Crystal; Space group; Method; Result; observed
Ag3F8(010) surface; P21/c; r²SCAN; surface energy γ 0.35 J/m²; -
Ca3Y4O9; R32; r2SCAN+rVV10; "calculated density 4.28 g/cm³; formation energy with respect to competing phases 147 meV/atom; cohesive energy Ec 6.64 eV atom⁻¹"; -
GePN3; Cc; HSE06; computed band gap 5.31 eV; -
rock-salt CaTe; Fm-3m; r²SCAN; volume per atom 32.5 Å^3/atom; volume = 31.93 Å³/atom (diffraction)